1. Al2TeSe (R3m): TPSS (remark: doubtful: it includes the strain energy of another functional's geometry) formation energy -0.51 eV/atom
2. Sr2NbRuO6 (I4/m): r²SCAN largest single-site spin moment (m_max) 0.819 μ_B
3. C14 Laves phase NbCo2: PBE mean density of states in a window of roughly ±0.4 eV centred on E_F 1.489 states/eV per atom, spin polarisation near the Fermi level -10.94 %, largest single-site spin moment (m_max) 1.143 μ_B
4. In5As3Sb2 (R3m), on the lattice of Ga5As3Sb2: PBE average nearest-neighbour interatomic distance 2.542 Å, average of the 4 shortest interatomic distances from the In site 2.577 Å
5. RbRu4O8 (I4/m), +3.6% biaxial strain in the (001) plane: PBEsol computed band-gap energy 0.00 eV
6. WMo3S5Se3 (Pm), +1% uniaxial strain along [010]: GFN1-xTB (tight binding) (remark: doubtful: it relaxed to a cell whose proportions differ from the given one's by over 8%) atomic volume 18.4 A^3/atom
7. MnNiC2O6 (R-3): PBE (remark: doubtful) harmonic mean of the directional hole effective masses 3.461 m0
8. Rb2SeBr6 (Fm-3m), on the lattice of K2SeBr6: r²SCAN arithmetic mean of the Voigt and Reuss shear moduli 9.09 GPa, Hill-averaged Young's modulus 23.31 GPa, C11 26.18 GPa, C12 13.74 GPa, C44 11.71 GPa
9. MgScSe2I (I-4m2), at 1.5 GPa: r²SCAN min. optical phonon freq. at Γ (imag. as negative) 42.63 1/cm
10. TaNbCN (R3m): PET-OMAD-S (machine-learned potential) formation energy -0.98 eV/atom
11. MoSeTe (P-6m2), P-6m2 order with 7% unlike pairs: PET-OMat-S+D3(BJ) (machine-learned potential) atomic volume 21.8 A^3/atom
12. YScAlN3 (Imm2), +3.6% uniaxial strain along [001]: PBE computed band-gap energy 0.35 eV
13. ScB7N8 (Cm), +3% uniaxial strain along [010]: PBE+D3(BJ) a-axis length 14.59 Å, b 2.646 Å, unit-cell parameter c 8.613 Å, density 2.519 g/cm^3, average nearest-neighbour interatomic distance 1.484 Å, minimum first-shell distance around B 1.389 Å
14. 14H-SiC, +3% biaxial strain in the (0001) plane, other dimensions held: PBE0@PBE computed band-gap energy 3.24 eV; vs experimental value: unstrained SiC (4H, P63mc): band gap = 3.27 eV
15. Na3Cl2I (P-3m1), +2.4% biaxial strain in the (0001) plane: PBE a-axis length 4.328 Å, unit-cell parameter c 10.14 Å, density 2.693 g/cm^3, average nearest-neighbour interatomic distance 2.980 Å, minimum first-shell distance around Na 2.938 Å, longest center-to-vertex distance in the Na coordination polyhedron 3.186 Å
16. MgGeO3 (R-3), on the lattice of MgSnO3: HSE06@PBE computed band-gap energy 3.65 eV; vs experimental value: unstrained MgGeO3 (Pbca): optical gap = 5.68 eV (polycrystal, 295 K, diffuse reflectance)